{"formula": "tetragonal O12P4PbRb2", "sg": "I-4, tetragonal", "xc": "r²SCAN", "V/N [A^3/atom]": 15.8}
{"formula": "triclinic BaIn4", "sg": "P-1, triclinic", "xc": "r²SCAN", "V/N [A^3/atom]": 29.9}
{"formula": "rhombohedral Cl12Fe3Sr", "sg": "R3c, rhombohedral", "xc": "r²SCAN+U+rVV10", "V/N [A^3/atom]": 31.9}
{"formula": "monoclinic CTe2Y6", "sg": "P21/c, monoclinic", "xc": "r²SCAN+rVV10", "V/N [A^3/atom]": 26.5}
{"formula": "trigonal Si2Sr", "sg": "P-3m1, trigonal", "xc": "r²SCAN", "V/N [A^3/atom]": 23.5, "lab value": "Si2Sr (P4132): volume = 23.26 Å³/atom (diffraction)"}
{"formula": "Mn7F18", "sg": "P-1", "xc": "r²SCAN+U", "V/N [A^3/atom]": 15.1}
{"formula": "YbCmO4", "sg": "R-3m", "xc": "r²SCAN", "V/N [A^3/atom]": 12.5}
{"formula": "monoclinic BaF7VZn", "sg": "P21/c, monoclinic", "xc": "r²SCAN+U", "V/N [A^3/atom]": 13.2}